Simulation summary

## tetragonal Ca4MgSr (P4/mmm)
DFT-r2SCAN results
density of states within about 0.2 eV of the Fermi energy: 1.054 states/eV per atom
isotropically averaged Drude plasma energy: 3.800 eV
in-plane Drude plasma frequency: 3.971 eV
intraband plasma energy for polarisation parallel to the c axis: 3.430 eV
mean ρ0 × λ over crystal directions: 16.45 10⁻¹⁶ Ω m²
ρ0λ within the basal plane: 15.84 10⁻¹⁶ Ω m²

## tetragonal PTa (I4_1md), (001)-plane biaxial strain: +0.8%
DFT (LDA) results
V/N: 15.4 Å³ per atom

## cubic CrFe4Pd (F-43m)
DFT-r2SCAN results
remark: without LO-TO splitting
ω_max(Γ): 402 cm-1

## tetragonal ordered Hf0.5Ti1.5Cu (P4mm)
OFR2 results
remark: doubtful: it includes the strain energy of another functional's geometry
E_f: -0.12 eV per atom

## hexagonal Ni2Si (P-62m)
BEEF-vdW results
V/N: 11.1 Å³ per atom
measured: Ni2Si (P63/mmc): volume = 10.51 Å³/atom (diffraction)

## Hf2ZrIn3 (Cmmm)
DFT-HSE06 results
remark: without LO-TO splitting
ω_max(Γ): 195 cm-1

## cubic AuLuNi4 (F-43m), at the lattice parameters of HfNi4Au
PET-OMat-S (machine-learned potential) results
remark: without LO-TO splitting
ω_max(Γ): 355 cm-1

## Hf3NbCN3 (P4/mmm)
MACE-MPA-0 (machine-learned potential) results
remark: without LO-TO splitting
ω_max(Γ): 522 cm-1

## zinc-blende MgSe
PBEsol on HSE06 bands with spin–orbit coupling results
remark: doubtful: a label or description may not fit the structure that was computed
directionally averaged hole mobility at 300 K: 15.35 cm²/Vs
average hole mobility in the strained plane at 300 K: 15.35 cm²/Vs
hole drift mobility perpendicular to the plane of strain (T = 300 K): 15.35 cm²/Vs

## tetragonal In2NiPd (P4/mmm), +2.25% shear deformation between [001] and [100]
HSEsol results
calculated energy band gap: 0.00 eV

## Cd5S4Se (R3m)
HISS results
calculated energy band gap: 2.09 eV

## tetragonal HfYZn4 (P4/mmm)
DFT-PBEsol results
E_f: -0.18 eV per atom

## cubic Ca6Se8Zr (Fm-3m), (001)-plane biaxial strain: -0.75%
DFT-PBEsol results
remark: without LO-TO splitting
ω_max(Γ): 265 cm-1

## rhombohedral CCuNb2 (R-3m)
optB88-vdW results
V/N: 14.0 Å³ per atom

## monoclinic Sn5SrTe6 (C2/m)
DFT-PBEsol results
remark: without LO-TO splitting
ω_max(Γ): 131 cm-1

## cubic MnPb4 (Im-3m)
DFT (LDA) results
calculated energy band gap: 0.00 eV

## ScBrI2 (C2/m)
rVV10 results
incompressibility: 22 GPa

## TiWTaC3 (Imm2)
DFT-r2SCAN results
E_f: -0.61 eV per atom

## tetragonal AgAlO2 (I-42d)
DFT-HSE06 results
remark: doubtful: it includes the strain energy of another functional's geometry
E_f: -2.02 eV per atom

## monoclinic Ca2In4O3S5 (Cm)
DFT-HSE06 results
electron effective mass m*: 0.28 m_0

## SnPt3O8 (C2/m)
MVS results
calculated energy band gap: 1.04 eV

## cubic CdCl6Cs2Sr (Fm-3m)
PET-MAD-S 1.6+D3(BJ) (machine-learned potential) results
V/N: 31.8 Å³ per atom

## orthorhombic As5Ga6InSb2 (Imm2), (001)-plane biaxial strain: -2%
DFT-HSE06 results
calculated energy band gap: 0.58 eV

## rhombohedral SeZn (R3m), (0001)-plane biaxial strain: -1%
Stillinger-Weber (force field) results
remark: without LO-TO splitting
ω_max(Γ): 342 cm-1
measured: unstrained SeZn (zincblende, F-43m): highest zone-centre phonon = 207 cm⁻¹ (Raman scattering)